DFT results

DFT-PBEsol predicts that Si incorporated on the Sn sublattice in L12 Pt3Sn (1 in 8) has a DOS within ~0.4 eV of E_F of 0.352 states/eV per atom.

sX-LDA gives a magnesium silicide(100) slab (No. 129) (4.1 Å film) (remark: doubtful: it includes the strain energy of another functional's geometry) a specific surface energy of 0.69 J m-2.

DFT-r2SCAN gives Se incorporated on the Te sublattice in Sc2Pd9Te (No. 123) (1 in 4) a substitutional energy of 0.51 eV.

DFT (LDA) predicts that a neutral vacant Ge site (site 4 of 8) in Ge2SSe (No. 8) (48-atom cell) has a calculated widest DOS gap near the Fermi level E_F of 0.220 eV and a calculated highest occupied to lowest unoccupied eigenvalue gap of 0.000 eV. Experimentally, undoped Ge2SSe (alloy, Pnma) has a band gap of 1.38 eV (polarised absorption and photoreflectance).

N12 predicts that the (110) surface of LaIr2Al3 (Cmcm) (6.2 Å film) has a DOS within ~0.2 eV of E_F of 0.608 states/eV per atom.

SOGGA11 predicts that a neutral interstitial Cu atom in CsBiO2 (No. 15) (32-atom cell) (remark: doubtful) has a calculated widest DOS gap near the Fermi level E_F of 1.411 eV.

DFT-r2SCAN predicts that As incorporated on the Te sublattice in Cd3ZnSe3Te (No. 160) (1 in 4) has an a of 8.598 Å, a lattice parameter c of 10.61 Å, a ⟨d_NN⟩ (dopant site, 4-fold coordination) of 2.536 Å and a relative change in mean atomic volume of -1.483 %.

rev-vdW-DF2 predicts that a barium thioaluminate(100) slab (No. 125) (7.7 Å film) has an electron affinity of 3.25 eV.

DFT-PBEsol predicts that Pt incorporated on the Au sublattice (12-fold site) in Au6Ag (No. 123) (1 in 24) has a DOS within ~0.4 eV of E_F of 0.289 states/eV per atom.

v2-sregTM gives a (010) film of MoPt5 (about 12 Å thick) an electron work function of 5.23 eV.

WC predicts that a Ta2WMn(110) slab (No. 123) (6.6 Å film) has a magnetic moment per atom of 0.21 μB/atom.

DFT-PBEsol gives Gd incorporated on the La sublattice (13-fold site) in La3Zn2 (No. 139) (1 in 15) a substitutional energy of -0.02 eV.